First-principles data

Calculations on AgScMnCl₆ (silver scandium manganese chloride) (P312, No. 149) with revPBE0 yield a theoretical band gap of 4.9 eV.
Calculations on Ga₅PBi₃Sb (R3m, No. 160) with PET-OMAD-S (machine-learned potential) yield a bulk modulus of 46 GPa.
Calculations on Pd₃In intermetallic (Pm-3m, No. 221) (-1.6% [110] uniaxial strain) with DFT-LDA yield a density of states within about 0.2 eV of the Fermi level of 0.843 states/eV per atom and a mean Fermi velocity of 3.450 10⁵ m/s.
With DD-PBE0, we obtain for BiSbO₄ (bismuth antimonate) (Cm, No. 8) a theoretical smallest direct gap of 4.975 eV.
Calculations on TaRh₂Al intermetallic (Fm-3m, No. 225) with PBEsol+DMFT yield a largest lasting moment of a d shell in the paramagnet of 0.132 μB, a largest instantaneous moment of a d shell of 1.218 μB and a mass enhancement of the quasiparticles of 1.116.
With DFT (PBEsol), we obtain for Ca₆PtAg intermetallic (Amm2, No. 38) a density of states within about 0.2 eV of the Fermi level of 0.790 states/eV per atom.
Calculations on SbNO (Cc, No. 9) with DFT (r2SCAN) yield a volume of 20 Å³ per atom.
Calculations on NbTa₄Mo intermetallic (P3m1, No. 156) with PET-OMat-S (machine-learned potential) yield an energy of formation of 0.0 eV per atom.
With PET-OMat-S (machine-learned potential), we obtain for Au₃SbSe₄ (I-42m, No. 121) a volume of 28 Å³ per atom.
With DFT (PBEsol), we obtain for AgBSe₂ (Cc, No. 9) a hole mass (harmonic mean over directions) of 0.595 m_e, a shear modulus (Hill average) of 11.63 GPa, a Young's modulus (Hill average) of 30.36 GPa, a Poisson's ratio (Hill average) of 0.306 and a longitudinal speed of sound in a polycrystal of 2.838 km/s.
Calculations on Rb₂HgBr₃Cl (Cm, No. 8) with hybrid DFT (HSE06) (remark: without LO-TO splitting) yield a top optical phonon of 278 cm⁻¹.
With HISS+SOC, we obtain for ScBiO3 (Cc) (+3% biaxial strain in the (100) plane, other dimensions held) a theoretical band gap of 4.2 eV.
With DFT-LDA, we obtain for TiRuNiAl intermetallic (F-43m, No. 216) a lowest optical phonon at the zone centre (negative if imaginary) of 199.2 cm⁻¹.
Calculations on Ti₂TaAl₃ intermetallic (Cmmm, No. 65) with hybrid DFT (HSE06) (remark: without LO-TO splitting) yield a top optical phonon of 326 cm⁻¹.
Calculations on CdHg₂Zn₃S₆ (cadmium mercury zinc sulfide) (Pmm2, No. 25) (in the CdHg₂Zn₃Se₆ lattice) with PBE0-1/3 yield a theoretical smallest direct gap of 2.697 eV.
Experiment gives unstrained SiS2 (I-42d) a volume of 21.34 Å³/atom (diffraction). With PET-OMat-S (machine-learned potential), we obtain for tetragonal SiS2 (I-42d) (+1% uniaxial strain along [100]) a volume of 23 Å³ per atom.
Calculations on BI3 (P63/m) (at 4 GPa) with HSE06+D3 yield a change in volume of -30.18 %.
Calculations on TaNbMoP₃ (tantalum niobium molybdenum phosphide) (R3, No. 146) with PET-MAD-S 1.6 (machine-learned potential) yield a shear modulus (Hill average) of 114.7 GPa, a Young's modulus (Hill average) of 282.2 GPa, an elastic constant C11 of 270.7 GPa, an elastic constant C12 of 93.14 GPa, an elastic constant C13 of 122.5 GPa and an elastic constant C33 of 378.7 GPa.
With LDA (VWN), we obtain for BaAl₂H₂ (barium aluminum hydride) (P-3m1, No. 164) (in the BaGa₂H₂ lattice) a density of states within about 0.2 eV of the Fermi level of 0.081 states/eV per atom.
With PET-MAD-S 1.6 (machine-learned potential), we obtain for Tl2CdZnF6 (Fm-3m) a shear modulus (Hill average) of 24.17 GPa, a Young's modulus (Hill average) of 65.64 GPa, an elastic constant C11 of 126.3 GPa, an elastic constant C12 of 52.39 GPa, an elastic constant C44 of 18.06 GPa and a Poisson's ratio (Hill average) of 0.358.
Experiment gives unstrained TeO2 (paratellurite, P41212) a = 4.796, c = 7.626 Å (single crystal). Experiment gives unstrained TeO2 (tetragonal 422, P41212) a density of 5990 kg/m³. Calculations on paratellurite (tellurium dioxide) (under biaxial strain of -1% in the (110) plane) with DFT (r2SCAN) yield a lattice constant a of 4.823 Å, a lattice constant c of 7.626 Å, a density of 5.976 g/cm³, a mean distance to the nearest neighbour of 1.886 Å, a shortest distance from O to its first shell of neighbours of 1.886 Å and a longest distance from O to its first shell of neighbours of 2.127 Å.
Calculations on D03 Fe₃Ge with DFT (PBEsol) yield a lowest optical phonon at the zone centre (negative if imaginary) of 219.1 cm⁻¹.
With DD-r2SCANH, we obtain for YClBr₂ (C2/m, No. 12) (under biaxial strain of +1.5% in the (001) plane) a theoretical smallest direct gap of 7.129 eV.
With GFN1-xTB (tight binding), we obtain for Ga3AlN4 (Amm2) (+1.5% uniaxial strain along [001]) a volume of 13 Å³ per atom.
Calculations on rutile vanadium dioxide with SCAN+rVV10 yield a density of states within about 0.2 eV of the Fermi level of 0.442 states/eV per atom, a spin polarisation near the Fermi level of 100 % and a largest spin moment on one atom of 1.113 μB.
Calculations on BaMgCdSb2 (F222) with DFT (r2SCAN) yield a volume of 31 Å³ per atom.
With hybrid DFT (HSE06), we obtain for Sn₃Ge₃Se₂Te₄ (Cm, No. 8) (under 1.5 GPa pressure) a theoretical smallest direct gap of 0.504 eV.
Calculations on V5Al (Cmmm) (at 10 GPa) with HISS (remark: without LO-TO splitting) yield a top optical phonon of 428 cm⁻¹.
With DFT (PBEsol), we obtain for BeZnHg₄Se₄Te₂ (Cm, No. 8) (under 4 GPa pressure) a theoretical band gap of 0.0 eV.
With hybrid DFT (HSE06), we obtain for NbMo₅PtCu intermetallic (Pmm2, No. 25) (remark: doubtful: it includes the strain energy of another functional's geometry) an energy of formation of 0.0 eV per atom.
Experiment gives unstrained ZnSnP2 (I-42d) a band gap of 1.45 eV (298 K). With hybrid DFT (HSE06), we obtain for ZnSnP₂ (zinc tin phosphide) (P-4m2, No. 115) ((001)-plane biaxial strain: +2%, cell clamped out of plane) a theoretical smallest direct gap of 1.207 eV.
With PET-MAD-S 1.6+D3(BJ) (machine-learned potential), we obtain for MgInAlO₄ (magnesium indium aluminum oxide) (R3m, No. 160) (remark: without LO-TO splitting) a top optical phonon of 720 cm⁻¹.